Computed values

Formula, Symmetry, Case, observed, Functional, Remark, Result
Bi2Ga4O9, Pbam, -, band gap 2.75 eV (powder), HSE06+D3, -, computed band gap 4.3 eV
orthorhombic Cs2CdGe3Se8, "P212121, no. 19", using the r2SCAN-rVV10 relaxed structure, band gap 2.49 eV (orthorhombic), HLE17, -, computed least direct gap 1.90 eV
rhombohedral cesium iodate (CsIO3), "R3m, no. 160", -, "volume 20.37 Å³/atom (296 K, diffraction)", DFT-PBE, -, volume 22 Å³ per atom
monoclinic Bi2MoO6, "P21/c, no. 14", -, -, BLYP, "it relaxed far from the starting structure; of the electrons alone, at long wavelengths", refractive index 2.21; birefringence 0.0144
marcasite-type RuSb2, Pnnm, -, "smallest direct gap 0.79 eV (orthorhombic marcasite-type, single crystal, along c, infrared reflectivity)", MS2, -, computed least direct gap 0.54 eV
rhombohedral S, R-3, -, -, OFR2, -, computed least direct gap 2.17 eV
tetragonal tungsten oxytetrachloride (WOCl4), "I4, no. 79", -, -, DFT-r2SCAN, -, cohesive energy 4.04 eV per atom
Cd12Ge17B8O58, P-4, on the r2SCAN structure, Cd12Ge17B8O58 (phase not stated): band gap 4.27 eV (powder), G0W0 from PBE, -, computed band gap 4.2 eV